| Crystal | Space group | System | Method | Remark | Result | experimental value |
|---|---|---|---|---|---|---|
| AlZr<sub>2</sub>O | P6<sub>3</sub>/mmc | - | DFT (PBEsol) | - | electron-phonon resistivity at 300 K 86.8 μΩ-cm | - |
| TaHfTiSe<sub>6</sub> | P3m1 | - | LDA (VWN) | - | theoretical band gap 0.00 eV | - |
| SnHg3SeTe3 | R3m | - | r2SCAN meta-GGA | doubtful: it includes the strain energy of another functional's geometry | E<sub>f</sub> -0.12 eV/atom | - |
| CuRu<sub>2</sub>Nb | Fm-3m | - | DFT (PBEsol) | - | cell volume per atom 13.9 Å³ per atom | - |
| GaN | P4<sub>2</sub>/mnm | P = 4 GPa | GFN1-xTB (tight binding) | - | cell volume per atom 13.1 Å³ per atom | GaN (P63mc) at ambient pressure: volume 11.52 Å³/atom (diffraction) |
| LaZn2Ga3 | P6/mmm | - | MACE-MPA-0 (machine-learned potential) | - | B<sub>0</sub> 67 GPa | - |
| Mg4ZnO5 | I4/mmm | at 3 GPa | HSE06+BSE | - | binding energy of the first direct exciton 0.454 eV; lowest bright exciton energy 5.309 eV; refractive index at λ = 589 nm from the Bethe–Salpeter equation 1.868 | - |
| RbBrF<sub>2</sub> | R-3m | -0.75% biaxial strain parallel to (0001) | r2SCAN meta-GGA | - | strain perpendicular to the (0001) plane 1.043 % | - |
| Ga<sub>2</sub>AlK<sub>3</sub>Sb<sub>3</sub>H<sub>3</sub> | Cm | - | DFT (PBEsol) | - | electron effective mass 0.10 m_0 | - |
| In2Mg | C2/m | - | r2SCAN meta-GGA | - | min. optical phonon freq. at Γ (imag. as negative) 54.44 cm⁻¹ | - |
| Cu<sub>3</sub>HgPd<sub>2</sub> | P4/mmm | - | r2SCAN meta-GGA | - | mass density 11.84 g/cm^3; mean nearest-neighbour distance 2.616 Å; unit cell dimension a 3.141 Å; lattice constant c 8.590 Å; average nearest-neighbor distance at the 8-coordinate Hg site 2.727 Å | - |
| Mn<sub>3</sub>Ir<sub>3</sub>CrV | P-6m2 | - | DFT (PBEsol) | without LO-TO splitting | highest phonon wavenumber at q = 0 (without LO–TO splitting) 294 cm⁻¹ | - |
| SnPb<sub>4</sub>Se<sub>5</sub> | C2/m | - | HSE06 hybrid DFT | - | cell volume per atom 29.0 Å³ per atom | - |
| Ga2TeSe | P-6m2 | +2.4% uniaxial strain along [11-20], other dimensions held | HSE06+D3 | - | min. optical phonon freq. at Γ (imag. as negative) 14.43 cm⁻¹ | - |
| MgCdO2 | R-3m | -1% biaxial strain in the (0001) plane | DD-PBE0 | - | theoretical band gap 3.29 eV | - |
| KSeO<sub>2</sub>F | P2<sub>1</sub>/m | uniaxial [100] strain of +1.6% | r2SCAN meta-GGA | - | cell volume per atom 18.5 Å³ per atom | - |
| CaZrPt2Al | I-4m2 | - | r2SCAN+SOC | doubtful: it includes the strain energy of another functional's geometry | E<sub>f</sub> -1.01 eV/atom | - |
| CaSrN<sub>2</sub>H | P-1 | - | HSE06 hybrid DFT | - | electronic DOS in a window of about ±0.4 eV centered on the Fermi energy 0.181 states/eV per atom; Sr<sub>2</sub>N<sub>2</sub>H–Ca<sub>2</sub>N<sub>2</sub>H mixing energy (C2/c endmembers as reference) 9.184 meV atom⁻¹ | - |
| SrCaIr2Si2 | P4mm | - | PET-OMat-S (machine-learned potential) | - | min. optical phonon freq. at Γ (imag. as negative) 105.2 cm⁻¹ | - |
| Rb<sub>2</sub>Sb<sub>2</sub>STe<sub>3</sub> | P1 | - | r2SCAN+D3(BJ)-ATM | doubtful | m<sub>h</sub>* (harmonic average over directions) 1.846 m_0 | - |
| TlCs<sub>2</sub>Cl<sub>3</sub> | Immm | -0.75% biaxial strain parallel to (001) | r2SCAN meta-GGA | without LO-TO splitting | highest phonon wavenumber at q = 0 (without LO–TO splitting) 132 cm⁻¹ | - |
| tetragonal BaO<sub>2</sub> | - | sheared by +4.5% between the [001] and [110] axes | HSE06 hybrid DFT | - | theoretical minimum direct band gap 3.794 eV; strain energy per atom 3.446 meV atom⁻¹; stress in shear 1.499 GPa | - |
| Zr2Ir | I4/mcm | - | PET-MAD-S 1.6 (machine-learned potential) | without LO-TO splitting | highest phonon wavenumber at q = 0 (without LO–TO splitting) 193 cm⁻¹ | - |
| wurtzite CdS | P6<sub>3</sub>mc | biaxially strained by +1.5% in the (11-20) plane, cell otherwise fixed | DFT-LDA | - | strain energy per atom 4.927 meV atom⁻¹; ⟨σ<sub>∥</sub>⟩ (tension positive) 2.125 GPa | - |